Simulation summary

According to SevenNet-l3i5 (machine-learned potential), triclinic ordered Zn$_{1.5}$Cd$_{0.5}$GaNO$_{2}$ in P1 has an atomic volume of 12.9 A^3/atom. At the mBEEF level, orthorhombic ordered CuTa$_{1.5}$Nb$_{0.5}$Sb$_{3}$ in Fmm2 shows an atomic volume of 19.0 A^3/atom. According to SevenNet-l3i5 (machine-learned potential), tetragonal Pd$_{4}$Pt$_{4}$Sn in I4/mmm has an atomic volume of 16.1 A^3/atom. According to MACE-MPA-0 (machine-learned potential), Ag2CdSiS2Se2 in P1 has an atomic volume of 24.8 A^3/atom. According to GGA-PBEsol, monoclinic Y$_{6}$As$_{4}$PBi in C2/m has an atomic volume of 24.5 A^3/atom. At the GGA-PBEsol level, monoclinic Mg$_{2}$RuIrZn$_{2}$ in Pm shows an atomic volume of 14.5 A^3/atom. According to r²SCAN, orthorhombic SrMg$_{6}$La$_{5}$ in Immm has an atomic volume of 32.2 A^3/atom. At the r²SCAN+rVV10 level, LiMnCl3 in R-3 shows an atomic volume of 20.1 A^3/atom. At the GGA-PBEsol level, MnWB4 in P21/m shows an atomic volume of 8.4 A^3/atom. According to r²SCAN, orthorhombic Zr$_{2}$Pt$_{3}$Si$_{4}$ in Cmce has an atomic volume of 15.6 A^3/atom. According to r²SCAN, ScIrCoSn in F-43m has an atomic volume of 16.0 A^3/atom. According to GGA-PBEsol, CoCu7 in P21/m has an atomic volume of 11.2 A^3/atom. At the r²SCAN+SOC level, Ir7Rh2 in P-31m shows an atomic volume of 14.1 A^3/atom. According to r²SCAN, hexagonal Sr$_{3}$Ni in P6$_{3}$22 has an atomic volume of 41.1 A^3/atom. At the rVV10 level, monoclinic Ge$_{2}$PtS$_{2}$Te$_{2}$ in C2/m shows an atomic volume of 24.6 A^3/atom. According to PET-OMat-S (machine-learned potential), hexagonal La$_{2}$Rh$_{3}$Zn in P6$_{3}$/mmc has an atomic volume of 19.3 A^3/atom. According to MACE-MPA-0 (machine-learned potential), trigonal SrIn$_{2}$Ge$_{2}$O$_{8}$ in P-3 has an atomic volume of 17.6 A^3/atom. According to DFT-LDA, wurtzite cadmium selenide in P6$_{3}$mc has an atomic volume of 27.0 A^3/atom. Measurements on it find a volume of 28.05 Å³/atom (diffraction). According to r²SCAN, Sr2MgH6 in P-3m1 has an atomic volume of 12.1 A^3/atom. According to r²SCAN, monoclinic BaMo$_{2}$O$_{6}$ in C2/m has an atomic volume of 15.1 A^3/atom. At the SG4 level, monoclinic Co$_{5}$NiAl$_{6}$ in P2/m shows an atomic volume of 11.4 A^3/atom. At the GGA-PBEsol level, tetragonal Ir$_{4}$CoAl$_{5}$ in P4/mmm shows an atomic volume of 13.0 A^3/atom. At the HSE level, CaCO3 in P-1 shows an atomic volume of 12.3 A^3/atom. Measurements on CaCO3 (P-1) find a volume of 11.35 Å³/atom (293 K, diffraction). According to MACE-MPA-0 (machine-learned potential), monoclinic La$_{4}$GaSb in C2/c has an atomic volume of 31.1 A^3/atom.